Formula  Symmetry  System  Method  Remark  Result  measured
Ag6NbS8Ta  P-4m2  neutral Ag vacancy (V(Ag)) (site 3 of 3), 32-atom supercell  vdW-DF-cx  -  calculated maximum gap around the Fermi energy 1.716 eV; calculated gap between the highest occupied and lowest unoccupied levels 0.000 eV  -
Cd2Hg3S8Zn3  P-4  Cd-site Sb (Sb(Cd)) (site 1 of 2), 1 of 4 replaced  HSE06  -  calculated maximum gap around the Fermi energy 1.181 eV; calculated gap between the highest occupied and lowest unoccupied levels 0.000 eV  -
BiCaMg2P  P3m1  -  HSE06  -  calculated maximum gap around the Fermi energy 1.206 eV; calculated gap between the highest occupied and lowest unoccupied levels 1.206 eV  -
Pb6SSe3Te2  C2/m  Se-site Cl (Cl(Se)) (site 2 of 2), Cl doping level: 16.7%  HSE06  -  calculated maximum gap around the Fermi energy 0.872 eV; calculated gap between the highest occupied and lowest unoccupied levels 0.000 eV  -
tetragonal O3SrTi  -  neutral interstitial H atom (H(i)), 40-atom supercell  HSE06  doubtful  calculated maximum gap around the Fermi energy 3.340 eV; calculated gap between the highest occupied and lowest unoccupied levels 0.000 eV; total spin moment per cell 0.000 μ_B; largest atomic spin magnetic moment 0.054 μ_B  undoped O3SrTi (perovskite, I4/mcm): band gap 3.22 eV (single crystal, 8 K, photoluminescence)
BaCoH6K  F-43m  neutral K vacancy (V(K)), 36-atom supercell  HSE06  doubtful: the run may have ended in a false, metastable or unconverged electronic or spin state  calculated maximum gap around the Fermi energy 2.255 eV; calculated gap between the highest occupied and lowest unoccupied levels 2.255 eV; largest atomic spin magnetic moment 0.291 μ_B  -
Zn4S2SeTe  I-4  -  r2SCAN  -  calculated maximum gap around the Fermi energy 2.014 eV; calculated gap between the highest occupied and lowest unoccupied levels 2.014 eV  -
mcbirneyite (V2Cu3O8)  -  boron incorporated on the copper sublattice (5-fold site), sublattice concentration 1/6  HSE06  doubtful  calculated maximum gap around the Fermi energy 0.696 eV  undoped V2Cu3O8 (P-1): band gap 2.18 eV (powder, diffuse reflectance)
GaBP2  P3m1  neutral B-on-Ga antisite (site 1 of 2), 32-atom cell  HSE06  -  calculated maximum gap around the Fermi energy 1.124 eV; calculated gap between the highest occupied and lowest unoccupied levels 1.124 eV  -
F6PdTl2  Fm-3m  Tl-site Ge (Ge(Tl)), 1 of 8 replaced  LDA  -  calculated maximum gap around the Fermi energy 0.756 eV; calculated gap between the highest occupied and lowest unoccupied levels 0.000 eV  -
Ag2Al2S3Te  C2  -  LDA  -  calculated maximum gap around the Fermi energy 1.397 eV; calculated gap between the highest occupied and lowest unoccupied levels 1.397 eV  -
Br4HK5  I4/mmm  -  revPBE0  -  calculated maximum gap around the Fermi energy 5.088 eV; calculated gap between the highest occupied and lowest unoccupied levels 5.088 eV  -
In3Ga2As3Sb2  F222  Fe substituting for Ga, 1 in 6  HSE06  -  calculated maximum gap around the Fermi energy 0.288 eV; calculated gap between the highest occupied and lowest unoccupied levels 0.288 eV; total spin moment per cell 5 μ_B; largest atomic spin magnetic moment 3.693 μ_B  -
As3H4MnNS6  R3  -  PBE0  -  calculated maximum gap around the Fermi energy 3.505 eV; calculated gap between the highest occupied and lowest unoccupied levels 3.505 eV; largest atomic spin magnetic moment 4.497 μ_B  band gap 2.08 eV (optical absorption edge)
Mo3S4Te4W  Cm  Te-site P (P(Te)) (site 4 of 4), 1 of 16 replaced  HSE06+D3(BJ)  -  calculated maximum gap around the Fermi energy 0.610 eV; calculated gap between the highest occupied and lowest unoccupied levels 0.000 eV  -
Bi2O3  Pbcn  -  LDA  -  calculated maximum gap around the Fermi energy 1.887 eV; calculated gap between the highest occupied and lowest unoccupied levels 1.887 eV  Bi2O3 (phase not stated): band gap 2.8 eV (n-type)
AlClO  -  neutral O vacancy (V(O)) in a sheet, 24-atom supercell  HSE06  -  calculated maximum gap around the Fermi energy 4.890 eV; calculated gap between the highest occupied and lowest unoccupied levels 4.890 eV  -
galena (PbS)  Fm-3m  Sn substituting for Pb, 12.5% Sn  HSE06  doubtful: the cell, or its vacuum, may be too small for this result  calculated maximum gap around the Fermi energy 0.382 eV; calculated gap between the highest occupied and lowest unoccupied levels 0.382 eV  undoped PbS (Fm-3m): band gap 0.41 eV (direct)
AlN3ScY  P3m1  -  HSE06  -  calculated maximum gap around the Fermi energy 1.035 eV; calculated gap between the highest occupied and lowest unoccupied levels 1.035 eV  -
Hg2Zn3Se4Te  Cm  -  HSE06  -  calculated maximum gap around the Fermi energy 0.671 eV; calculated gap between the highest occupied and lowest unoccupied levels 0.671 eV  -
BaI4O12Pd  P1  -  LDA  -  calculated maximum gap around the Fermi energy 1.815 eV; calculated gap between the highest occupied and lowest unoccupied levels 1.815 eV  band gap 1.97 eV (UV-vis diffuse reflectance)
GaInS3  P61  neutral S vacancy (V(S)) (site 2 of 3), 30-atom supercell  MS2  -  calculated maximum gap around the Fermi energy 2.188 eV; calculated gap between the highest occupied and lowest unoccupied levels 2.188 eV  undoped GaInS3 (P61): band gap 2.73 eV (imaging spectroscopic ellipsometry)
AgInTe2  P-4m2  In-site Ga (Ga(In)), 1 of 8 replaced  HSE06  -  calculated maximum gap around the Fermi energy 0.738 eV; calculated gap between the highest occupied and lowest unoccupied levels 0.738 eV  undoped AgInTe2 (I-42d): band gap 0.93 eV
Cu2InAlO4  Pmma  neutral Al vacancy, 32-atom cell  mBEEF  -  calculated maximum gap around the Fermi energy 0.704 eV; calculated gap between the highest occupied and lowest unoccupied levels 0.000 eV  -
AlBa2O6Ru  R-3m  neutral Al vacancy (V(Al)) (site 2 of 2), 40-atom supercell  HSE06  not the ground state  calculated maximum gap around the Fermi energy 0.840 eV; calculated gap between the highest occupied and lowest unoccupied levels 0.000 eV; total spin moment per cell 9 μ_B; largest atomic spin magnetic moment 2.042 μ_B  -
BrH2I3Y2  P3m1  neutral I vacancy (V(I)) (site 1 of 3), 32-atom supercell  DD-PBE0  -  calculated maximum gap around the Fermi energy 1.996 eV; calculated gap between the highest occupied and lowest unoccupied levels 1.522 eV; total spin moment per cell 1 μ_B; largest atomic spin magnetic moment 0.141 μ_B  -
O2Si  C2/m  O-site Se (Se(O)) (site 2 of 8), 1 of 24 replaced  HSE06  -  calculated maximum gap around the Fermi energy 5.335 eV; calculated gap between the highest occupied and lowest unoccupied levels 5.335 eV  undoped O2Si (amorphous): band gap 8.9 eV (approximate)
2H-MoTe2  P63/mmc  Mo-site La (La(Mo)), 1 of 8 replaced  HSE06  doubtful: a hybrid seldom loses a moment, so this one has probably kept a false state from its start  calculated maximum gap around the Fermi energy 0.415 eV; calculated gap between the highest occupied and lowest unoccupied levels 0.000 eV; total spin moment per cell 0.000 μ_B; largest atomic spin magnetic moment 0.000 μ_B  undoped MoTe2 (2H, P63/mmc): band gap 1.0 eV
Ge2N8SiZr3  Imm2  Zr-site Nb (Nb(Zr)) (6-fold site), 1 of 6 replaced  HSE03  doubtful  calculated maximum gap around the Fermi energy 0.974 eV  -
CdS6Te2Zn7  Cm  Te-site Bi (Bi(Te)) (next to 1 Cd and 3 Zn), 1 of 4 replaced  HSE06  doubtful  calculated maximum gap around the Fermi energy 0.339 eV  -
S2Sr  C2/c  neutral S self-interstitial (S(i)), 24-atom supercell  r2SCAN  -  calculated maximum gap around the Fermi energy 1.489 eV; calculated gap between the highest occupied and lowest unoccupied levels 1.489 eV  S2Sr (C2/c): band gap 2.47 eV (nanostructure, diffuse reflectance)
Na6P2SbSe7  Cm  small pair separation  HSE06  -  calculated maximum gap around the Fermi energy 0.954 eV; calculated gap between the highest occupied and lowest unoccupied levels 0.954 eV  -